Calculated properties

Crystal	Symmetry	Functional	Volume [Å³/atom]	expt.
hafnium carbodiimide (Hf(CN<sub>2</sub>)<sub>2</sub>)	Pbcn, #60	r2SCAN+rVV10	15.1	-
CdCu<sub>2</sub>SiSe<sub>4</sub>	I-42m, #121	DFT (r2SCAN)	22.4	-
In<sub>2</sub>Mg<sub>2</sub>Te<sub>5</sub>	P-3m1, #164	r2SCAN+rVV10	32.3	-
CaF2	Fm-3m	DFT (r2SCAN)	13.4	volume 13.59 Å³/atom (diffraction)